Calculated properties

Sc2S3 (scandium(III) sulfide) [Fddd] | HSE06 | calculated smallest direct gap: 2.024 eV [lab value: band gap 2.53 eV (powder, diffuse reflection spectroscopy)]
CaZnGeH [P4/nmm] | r2SCAN | formation enthalpy: -0.4 eV per atom
Sn2PtS4Se2 [C2/m], -1% biaxial strain in the (100) plane | rVV10 (remark: without LO-TO splitting) | highest-frequency Γ mode without LO–TO splitting: 298 1/cm
Mg3RhAg2 [P4/mmm] | PBEsol | near-Fermi-level density of states (DOS, window half-width ≈ 0.2 eV): 0.300 states/eV per atom | G_Hill: 40.07 GPa | VRH-averaged elastic modulus E: 103.7 GPa | c11: 131.7 GPa | c12: 62.72 GPa | c13: 69.73 GPa
GaAl3B2As6 [P3m1] | PET-OMAD-S (machine-learned potential) | formation enthalpy: -0.1 eV per atom
TiTaGaAl [Pmmm] | HISS | wavenumber of the lowest-lying optical phonon at the Brillouin zone centre (negative if imaginary): 157.6 1/cm
CrRh2Pt [C2/m] | LDA | near-Fermi-level density of states (DOS, window half-width ≈ 0.4 eV): 1.110 states/eV per atom | degree of spin polarisation around EF: 42.60 % | largest atomic spin magnetic moment: 2.161 μB
ScIn2AlN4 [C2/m] | PBEsol | bulk elastic modulus: 200 GPa
ScAuSe2 [R-3m] | SCAN | formation enthalpy: -1.2 eV per atom
Hg2SnSiAs4 [I-4] | LDA | average volume per atom: 25 Å³ per atom
SrHg3Ga [I4mm] | LDA | near-Fermi-level density of states (DOS, window half-width ≈ 0.2 eV): 0.382 states/eV per atom
tetragonal strontium tungstate | r2SCAN | G_Hill: 35.56 GPa | VRH-averaged elastic modulus E: 91.96 GPa | c11: 126.4 GPa | c12: 63.54 GPa | c13: 45.45 GPa | c33: 110.0 GPa
Pb2AlTaO6 [Fm-3m] | HLE17 | calculated band gap Eg: 3.4 eV
NbCo3Al2 [P4/mmm], under 10 GPa pressure | HSEsol | near-Fermi-level density of states (DOS, window half-width ≈ 0.2 eV): 0.294 states/eV per atom
MgScNO [P4/mmm], under 6 GPa pressure | PBEsol | average volume per atom: 10 Å³ per atom
Ti5Nb [P-62m] | r2SCAN | near-Fermi-level density of states (DOS, window half-width ≈ 0.2 eV): 1.363 states/eV per atom
MnSnAl [P42/mmc] | HSE12s (remark: doubtful) | average volume per atom: 22 Å³ per atom
Hf2Zr2CN3 [P4/mmm], fixed Hf2Nb2CN3 cell | r2SCAN | near-Fermi-level density of states (DOS, window half-width ≈ 0.2 eV): 0.252 states/eV per atom
KNbCl6 (potassium hexachloroniobate(V)) [R-3], under 8 GPa pressure | r2SCAN | lattice parameter along the a axis: 8.624 Å | unit-cell parameter c: 7.931 Å | volumetric mass density: 3.362 g/cm^3 | average nearest-neighbor distance: 2.441 Å | avg. NN distance at the K site (12 neighbors): 3.225 Å
LaSc3O6 [R-3] | PBEsol (remark: without LO-TO splitting) | highest-frequency Γ mode without LO–TO splitting: 618 1/cm
LuCuSe2 [R-3m] | LDA | formation enthalpy: -1.0 eV per atom
Cs2SiH6 [Fm-3m] | OFR2 | formation enthalpy: -0.3 eV per atom
Ti4InSiN2 [P-6m2] | PET-OMat-S (machine-learned potential) | average volume per atom: 13 Å³ per atom
Nb2Sn [Fmmm] | HSE06 | near-Fermi-level density of states (DOS, window half-width ≈ 0.4 eV): 0.347 states/eV per atom